DFT-PBEsol gives CoMnP (P-62m) an average volume per atom of 11 Å^3/atom. Experiment gives CoMnP (Pnma) a volume of 11.64 Å³/atom (diffraction).

DFT-HSE06 gives a sheet of InGaSe2 (remark: doubtful) an ionization energy of 6.6 eV.

DFT-PBEsol gives RuCo2Si6 (P-3m1) (uniaxial strain ε = -3% along [0001]) an average volume per atom of 13 Å^3/atom.

DFT-PBEsol predicts that a sheet of AlNbAs2Cl2 (remark: doubtful) has an ionization energy of 5.0 eV.

PBE+D3(BJ) gives TaPtSe4 (P2/m) a lattice constant a of 5.743 angstrom, a length of lattice vector b of 3.627 angstrom, a c lattice constant of 6.260 angstrom, a mass density of 8.812 g/cm3, a mean nearest-neighbour distance of 2.556 angstrom and a β angle of the conventional unit cell of 90.44 deg.

PBE+D3(BJ) predicts that AsF5 (I4/m) has an incompressibility of 16 GPa.

DFT-PBEsol predicts that Ga5P2As2Sb (Cm) ((001) plane strained biaxially by -4.5%) has an elastic strain energy of 42.20 meV/atom and an average in-plane stress (tensile positive) of -6.836 GPa.

DFT-r2SCAN predicts that SnGeO4 (Cmmm) (+0.75% uniaxial strain along [010]) has an elastic strain energy of 0.702 meV/atom and a uniaxial stress (tension positive) of 3.249 GPa.

SCAN predicts that SrBaTi2O6 (Amm2) (remark: doubtful: it includes the strain energy of another functional's geometry) has an E_f of -3.5 eV/atom.

PBEsol+U gives a sheet of V2O5 (-0.75% biaxial strain in its plane) an electron affinity χ of 6.7 eV.

DFT-PBEsol predicts that MgZn3Se4 (Pm-3m) (remark: doubtful) has a density of states within about 0.2 eV of the Fermi energy of 0.237 states/eV per atom.

PBE0@PBE gives LaAgSTe (P2_1/c) ((010) in-plane biaxial strain of +1.6%, no out-of-plane cell relaxation) a theoretical minimum vertical band gap of 2.195 eV.

DFT-r2SCAN gives Sn3Si3C2Ge4 (Pmm2) ((100) plane strained biaxially by -1%) a lattice constant a of 3.824 angstrom, a length of lattice vector b of 3.839 angstrom, a c lattice constant of 16.19 angstrom, a mass density of 5.275 g/cm3, a mean nearest-neighbour distance of 2.300 angstrom and a shortest center-to-vertex distance in the Ge coordination polyhedron of 2.358 angstrom.

DFT-r2SCAN gives SiGe (P6_3/mmc) (remark: without LO-TO splitting) a highest phonon wavenumber at q = 0 (without LO–TO splitting) of 257 cm^-1. In experiments on Si0.5Ge0.5 (diamond-type random alloy, Fd-3m), the highest zone-centre phonon is 490 cm⁻¹ (film, 300 K, Raman scattering).

DFT-PBEsol gives GeSi4C5 (I-4m2) an average volume per atom of 11 Å^3/atom.

r2SCAN+rVV10 predicts that MgZn5O6 (C222) (under uniaxial strain of +3% in the [001] direction, other dimensions fixed) has a theoretical minimum vertical band gap of 1.425 eV.

DFT-r2SCAN predicts that Ga3AlAs4 (P3m1) (under uniaxial strain of +3.6% in the [0001] direction, other dimensions fixed) has an elastic strain energy of 13.92 meV/atom and a uniaxial stress (tension positive) of 5.362 GPa.

SevenNet-l3i5 (machine-learned potential) predicts that KB12Si (P4/mmm) has an average volume per atom of 10 Å^3/atom.

DFT-PBEsol gives TaMoO4 (P2_1/c) a magnetization M of 0.5 Bohr magnetons per atom.

DFT-PBEsol predicts that SrSc2HfO6 (P4/mmm) (pressure: 3 GPa) has a lattice constant a of 3.883 angstrom, a c lattice constant of 8.043 angstrom, a mass density of 6.191 g/cm3, a mean nearest-neighbour distance of 2.107 angstrom and a mean distance d_avg of the 12 nearest atoms from the Hf site of 2.578 angstrom.

PET-OMAD-S (machine-learned potential) gives InBN2 (Cm) (remark: without LO-TO splitting) a highest phonon wavenumber at q = 0 (without LO–TO splitting) of 1046 cm^-1.

PBE0 gives Al3P2As (P3m1) (+6.75% shear deformation between [1-100] and [11-20]) a theoretical minimum vertical band gap of 3.690 eV.

PET-MAD-S 1.6 (machine-learned potential) predicts that Mg3HgSTe3 (Pmm2) (uniaxial strain ε = +0.5% along [100]) has an average volume per atom of 31 Å^3/atom.

PET-MAD-S 1.6 (machine-learned potential) predicts that a sheet of ZrPI (remark: without LO-TO splitting) has a highest phonon wavenumber at q = 0 (without LO–TO splitting) of 308 cm^-1.

PET-OMat-S (machine-learned potential) gives EuSrO2 (P2/m) an average volume per atom of 17 Å^3/atom.

DFT (LDA) predicts that diopside (CaMgSi2O6) (C2/c) (-2% biaxial strain in the (001) plane) has an average volume per atom of 10 Å^3/atom. In experiments on unstrained CaMgSi2O6 (C2/c), the volume is 10.93 Å³/atom (10 K, diffraction).

DFT-PBEsol gives hexagonal LaBr3 (P6_3/m) ((0001) plane strained biaxially by -2.4%) an elastic strain energy of 3.941 meV/atom and an average in-plane stress (tensile positive) of -0.840 GPa.

DFT-PBEsol predicts that SnSi2CGe2 (P3m1) (+1% biaxial strain in the (0001) plane) has an average volume per atom of 20 Å^3/atom.

DFT (LDA) gives GaAl3O6 (R3) ((0001) plane strained biaxially by +1.5%) an elastic strain energy of 6.638 meV/atom and an average in-plane stress (tensile positive) of 8.120 GPa.

PBE+D3(BJ) predicts that Ga2S3 (P-3m1) (keeping the In2S3 lattice) (remark: doubtful) has an elastic stiffness c11 of 36.79 GPa, an elastic stiffness c12 of 56.91 GPa, an elastic stiffness c13 of -1.63 GPa, an elastic stiffness c33 of 1.25 GPa and an elastic stiffness c44 of 6.70 GPa.

DFT-r2SCAN predicts that CrFeBP (Pmn2_1) has a magnetization M of 0.7 Bohr magnetons per atom.

WC gives Mg2CdZnO4 (P4/mmm) (-1.5% biaxial strain in the (100) plane) an elastic strain energy of 4.302 meV/atom and an average in-plane stress (tensile positive) of -4.350 GPa.